{"compound": "Cu2Pd6B", "space_group": "Fm-3m", "system": "under biaxial strain of +3% in the (001) plane, other dimensions fixed", "method": "r²SCAN+rVV10", "DOS within ~0.2 eV of EF [states/eV per atom]": 0.476}
{"compound": "Co4PtNi3", "space_group": "C2/m", "method": "MACE-MPA-0 (machine-learned potential)", "minimum optical phonon frequency ω_min at the Γ point (imaginary modes negative) [cm-1]": 80.23}
{"compound": "C4N5S3", "space_group": "P-1", "method": "rVV10", "volume [Å3/atom]": 13.6, "measured": "volume 13.91 Å³/atom (293 K, diffraction)"}
{"compound": "MgNi5Al2", "space_group": "I4/mmm", "method": "PET-OMat-S (machine-learned potential)", "remark": "without LO-TO splitting", "highest phonon wavenumber at q = 0 (without LO–TO splitting) [cm-1]": 391}
{"compound": "SnSi2", "space_group": "I4/mmm", "method": "optB86b-vdW", "DOS within ~0.2 eV of EF [states/eV per atom]": 0.474, "average vF [10⁵ m/s]": 11.87, "energy per atom referenced to the C2/m structure [meV per atom]": 58.39}
{"compound": "body-centered tetragonal In", "system": "uniaxially strained by +3% along [001]", "method": "HSE06 hybrid DFT", "computed energy gap [eV]": 0.00, "measured": "unstrained In (I4/mmm): band gap 0 eV (a metal, no gap)"}
{"compound": "Ga3Al5N8", "space_group": "C222", "system": "uniaxially strained by +1.5% along [100]", "method": "HSE06 hybrid DFT", "computed energy gap [eV]": 3.73}
{"compound": "Sn3Cu5Ni4", "space_group": "P3m1", "system": "keeping the Ni4Cu5Al3 lattice", "method": "DFT (PBEsol)", "DOS within ~0.4 eV of EF [states/eV per atom]": 0.384}